According to PBE+D3(BJ), trigonal GaIn3Te2S2 (space group P3m1) has a calculated band-gap energy of 0.40 eV. At the DFT-r2SCAN level, trigonal PtCs2C2 (space group P-3m1) shows a calculated band-gap energy of 1.33 eV. At the DFT-PBE level, orthorhombic NbTaSc2O8 (space group Pmma) (2 + 2 superlattice) shows a calculated band-gap energy of 2.18 eV. According to DFT-r2SCAN, tetragonal InBSb2 (space group P-4m2) has a calculated band-gap energy of 0.00 eV. According to GW (G₀W₀@PBE), HfSeS (space group P3m1) (1 + 1 superlattice) has a calculated band-gap energy of 1.25 eV. According to DFT (LDA), a freestanding sheet of GeBiSbS4 (two layers, parallel, S over Ge) has a calculated band-gap energy of 0.00 eV. At the DFT-PBE level, hexagonal Ni7Si4 (space group P-6m2) shows a calculated band-gap energy of 0.00 eV. At the HSE06@PBE level, a freestanding sheet of SnSe2 (two layers, turned 180°, Se over Se) shows a calculated band-gap energy of 1.21 eV. According to rVV10, orthorhombic InAlAsBi (space group Pmm2) has a calculated band-gap energy of 0.00 eV. According to GW (G₀W₀@PBE), hexagonal MoWSe2S2 (space group P-6m2) (2 + 2 superlattice) has a calculated band-gap energy of 1.22 eV. Experiment gives MoWSe2S2 (alloy, P63/mmc) an optical gap of 1.74 eV (nanostructure, UV-Vis absorbance). At the HSE06@PBE level, trigonal W2Se3Te (space group P3m1) shows a calculated band-gap energy of 1.14 eV. At the mBJ level, Ruddlesden–Popper Ta2SrLi2O7 (space group I4/mmm) shows a calculated band-gap energy of 3.61 eV. Experiment gives Ta2SrLi2O7 (I4/mmm) a band gap of 3.9 eV (powder, diffuse reflectance).